Calculated properties

With PET-MAD-S 1.6 (machine-learned potential), we obtain for SnCu$_6$Ge (space group Pmm2, #25) a volume of 13.2 Å3/atom.

Calculations on NiPtSi$_2$ (space group P4mm, #99) (+1% [100] uniaxial strain) with DFT (PBEsol) yield a volume of 12.9 Å3/atom.

With DFT (r2SCAN), we obtain for In$_2$LuLaO$_6$ (space group I-42m, #121) a volume of 13.4 Å3/atom.

With PET-OMAD-S (machine-learned potential), we obtain for GeSi$_3$ (space group P-6m2, #187) (-0.75% isotropic strain within the (11-20) plane) a volume of 20.4 Å3/atom.

Calculations on SnGaIn$_{10}$ (space group C2, #5) with AM05 yield a volume of 25.7 Å3/atom.

With DFT (PBE), we obtain for LiNa$_2$ClBr$_2$ (space group P3m1, #156) (-3% isotropic strain within the (0001) plane) a volume of 22.9 Å3/atom.

Calculations on MgCuO2 (space group P-6m2) with SevenNet-0 (machine-learned potential) yield a volume of 11.3 Å3/atom.

Calculations on Nb3Mo3Co7 (space group R3m) (-1% uniaxial strain along [0001]) with DFT (PBE) yield a volume of 13.1 Å3/atom.

With DFT-LDA, we obtain for WC-type ZrTe (+0.75% isotropic strain within the (0001) plane) a volume of 23.2 Å3/atom. In the lab, unstrained ZrTe (P-6m2) shows a volume of 23.63 Å³/atom (diffraction).

Calculations on Fe$_2$CoO$_4$ (space group Fd-3m, #227) (-3% isotropic strain within the (001) plane) with PET-OMat-S (machine-learned potential) yield a volume of 10.9 Å3/atom.

With PET-OMAD-S (machine-learned potential), we obtain for Ga$_2$NSb (space group P3m1, #156) a volume of 17.8 Å3/atom.

Calculations on L12 Ni3Fe (space group Pm-3m) with EAM (force field) yield a volume of 10.4 Å3/atom. Experiment gives it a volume of 11.14 Å³/atom (diffraction).

Calculations on Ge$_5$Sn$_7$ (space group P3m1, #156) with MACE-MPA-0 (machine-learned potential) yield a volume of 30.2 Å3/atom.

Calculations on calcite-type GaBO$_3$ (-1% [1-100] uniaxial strain) with PET-OMAD-S (machine-learned potential) yield a volume of 8.6 Å3/atom. Experiment gives unstrained GaBO3 (R-3c) a volume of 8.53 Å³/atom (100 K, diffraction).

With PBE+D3(BJ), we obtain for VSn3S8 (space group P2/m) a volume of 21.1 Å3/atom.

Calculations on ScYAl2O6 (space group P4/mmm) (at 20 GPa) with DFT (PBE) yield a volume of 9.2 Å3/atom.

With DFT-LDA, we obtain for Tl2SnCl6 (space group Fm-3m) a volume of 24.1 Å3/atom. When it is measured, the volume is 27.53 Å³/atom (diffraction).

Calculations on Ti$_2$ZrHf$_2$N$_5$ (space group I4/mmm, #139) (-0.75% isotropic strain within the (001) plane) with PET-OMat-S (machine-learned potential) yield a volume of 11.0 Å3/atom.

Calculations on HgAuLu$_6$ (space group Pm-3, #200) with DFT (PBE) yield a volume of 25.5 Å3/atom.

Calculations on Ruddlesden-Popper Sr2SnO4 (space group I4/mmm) (+0.5% biaxial strain in the (001) plane) with DFT (PBEsol) yield a volume of 14.9 Å3/atom.

With Stillinger-Weber (force field), we obtain for Hg$_2$SSe (space group P3m1, #156) (+2% [0001] uniaxial strain) a volume of 26.8 Å3/atom.

Calculations on Ti$_6$CN$_5$ (space group P2/m, #10) with DFT (PBEsol) yield a volume of 9.4 Å3/atom.

Calculations on Ga8P3As5 (space group P2) (-0.75% uniaxial strain along [100]) with DFT (PBEsol) yield a volume of 21.6 Å3/atom.

With PET-OMat-S (machine-learned potential), we obtain for Pt$_5$Ca (space group P6/mmm, #191) (-2% isotropic strain within the (11-20) plane) a volume of 18.3 Å3/atom.